DFT results

| compound | space group | measured | method | volume per atom [Å3/atom] |
|---|---|---|---|---|
| Pd3Pb | Pm-3m | volume = 16.16 Å³/atom (diffraction) | GGA-PBE | 17.4 |